First-principles data

delafossite PtCoO₂, (11-20) biaxial strain, ε = +1.5% by DFT (PBEsol) -> c lattice constant 17.97 angstrom, ρ 11.58 g/cm³, mean NN distance 1.923 angstrom, shortest bond length from Pt to its first coordination sphere 2.012 angstrom, maximum first-shell Pt–neighbour separation r_max 2.012 angstrom, strain component in the direction normal to (11-20) -1.221 %; vs expt.: unstrained PtCoO2 (delafossite, R-3m): a = 2.823, c = 17.808 Å (hexagonal setting, powder XRD)
Mg₃ZnSi₂O₈ [R-3m], (0001) biaxial strain, ε = +0.8% by rigid-ion Morse (force field) -> cell volume per atom 10 A^3/atom